Computed values

tetragonal Ag2InBS4 in I-4, no. 82, biaxially strained by +3% in the (001) plane / r2SCAN+D3(BJ) / volume 20 Å³ per atom
orthorhombic Zr3Pd4BiAs3 in I222, no. 23 / DFT-r2SCAN / volume 21 Å³ per atom
tetragonal LaRhP in I41md, no. 109, -0.8% [110] uniaxial strain / optB88-vdW / volume 21 Å³ per atom
monoclinic Cd2Zn2STe2Se in Pm, no. 6 / DFT-PBEsol / volume 27 Å³ per atom
tetragonal AgCuIn2S4 in I-4, no. 82 / r2SCAN+rVV10+SOC / volume 22 Å³ per atom
rhombohedral InGa2AlO6 in R-3, no. 148, at 5 GPa / PET-OMat-S+D3(BJ) (machine-learned potential) / volume 10 Å³ per atom
orthorhombic CuAg in Pmmn, no. 59 / mBEEF / volume 14 Å³ per atom
monoclinic Ba2MgCdAu4Zn4 in C2/m, no. 12 / r2SCAN+rVV10 / volume 22 Å³ per atom
monoclinic In2Ti2O7 in C2/m, no. 12, biaxially strained by -1% in the (001) plane / optB88-vdW / volume 14 Å³ per atom
orthorhombic TiV2C2 in Immm, no. 71 / optB86b-vdW / volume 11 Å³ per atom
monoclinic BaCaAg2Sn2 in C2, no. 5 / DFT-HSE06 / volume 28 Å³ per atom
orthorhombic CaB2Te4 in Cccm, no. 66 / DFT-PBEsol / volume 26 Å³ per atom
tetragonal NiAg8 in I4/mmm, no. 139 / WC / volume 16 Å³ per atom
hexagonal zinc telluride in P63mc, no. 186 / DFT-r2SCAN / volume 29 Å³ per atom [experimental value: volume 27.59 Å³/atom (diffraction)]
PbSe2 in Pnnm / DFT-HSE06 / volume 32 Å³ per atom
trigonal InGa2AsSb2 in P3m1, no. 156, biaxially strained by -1.2% in the (0001) plane / DFT (LDA) / volume 27 Å³ per atom
trigonal potassium hexahydridosilicate / DFT-PBEsol / volume 12 Å³ per atom
trigonal Cd5MgSTe5 in P3m1, no. 156 / DFT-PBEsol / volume 32 Å³ per atom
WP2 in C2/m, -3% biaxial strain in the (100) plane / rMS-RPBEl / volume 14 Å³ per atom [experimental value: unstrained WP2 (C2/m): volume 14.60 Å³/atom (diffraction)]
cubic ZnHfPtPd in F-43m, no. 216 / SevenNet-l3i5 (machine-learned potential) / volume 16 Å³ per atom
Ta7Mo in Cmmm, -2.4% biaxial strain in the (010) plane / PET-OMat-S (machine-learned potential) / volume 18 Å³ per atom
cubic W3Co in Pm-3n, no. 223 / DFT-r2SCAN / volume 15 Å³ per atom
orthorhombic In2Ga2PAs3 in Pmm2, no. 25 / DFT-HSE06 / volume 25 Å³ per atom
rhombohedral SiGe in R3, no. 146, at 2.5 GPa / GAM / volume 20 Å³ per atom